Computed values

In experiments on LiGeNbO5 (Pnma), a = 7.75, b = 6.713, c = 7.522 Å (on the paper's own axes). Calculations on LiGeNbO5 (space group Pnma, orthorhombic) with PBE yield a lattice parameter a of 7.860 angstrom, a lattice constant b of 6.770 angstrom, a c-axis lattice parameter of 7.606 angstrom, a volumetric mass density of 4.143 g/cm3, an average nearest-neighbor distance of 1.811 angstrom and an average distance from Nb to its 5 nearest neighbors of 1.959 angstrom.